Calculated properties

crystal; symmetry; system; functional; result; lab value
tetragonal YScPd2; P4/mmm; -; r2SCAN; volume 19.6 Å³ per atom; -
Nb2Ru3Ga; Cmmm; 99Ru Mössbauer spectrum; r2SCAN; mean isomer shift against Ru metal -0.22 mm/s; -
tetragonal Rb2ClF6; I4/mmm; -; r2SCAN; net moment 0.00 μB per atom; -
Sr6Ag2Al; Fmmm; -; r2SCAN; "absorption of a small sphere in water (400 to 700 nm) 51 μm²/μm³; absorption of a small sphere in water (700 to 1350 nm) 7.6 μm²/μm³"; -
K3BiTa2O9; P-3m1; -; r2SCAN; "mean Bader basin volume (K) 16.0 Å³; mean Bader basin volume (Bi) 11.9 Å³; mean Bader basin volume (Ta) 9.0 Å³; mean Bader basin volume (O) 13.4 Å³"; -
monoclinic ZnVCl4; P2/m; -; r²SCAN+U+rVV10; "quadrupole coupling size (V) 0.405 MHz; highest NQR line (V) 0.086 MHz"; -
hexagonal V4ZnGeC2; P-6m2; -; r2SCAN; "electrons per atom (filled shells, Ge 4p) 2.9; band centre from the Fermi level (filled shells, Ge 4p) -4.08 eV; electrons per atom (filled shells, C 2p) 3.3; band centre from the Fermi level (filled shells, C 2p) -4.67 eV"; -
orthorhombic CaTmCuSe2S; Cmcm; -; r2SCAN; volume 21.6 Å³ per atom; -
trigonal Zn3Ga4Al2; P3m1; -; r2SCAN; "colour CIELAB (L*) 97; colour CIELAB (a*) 0.00; colour CIELAB (b*) 0.00; colour CIELAB (C*) 0.00"; -
Y2O2S; Immm; -; HSE06; calculated band gap 4.13 eV; Y2O2S (P-3m1): band gap = 4.6 eV
Zr6FeZn2; P-62m; -; r2SCAN; "mean Bader charge (Zr) 0.79 e; mean Bader charge (Fe) -1.94 e; mean Bader charge (Zn) -1.40 e"; -
monoclinic TeSe2; P2; -; r²SCAN+rVV10; bulk modulus 21 GPa; -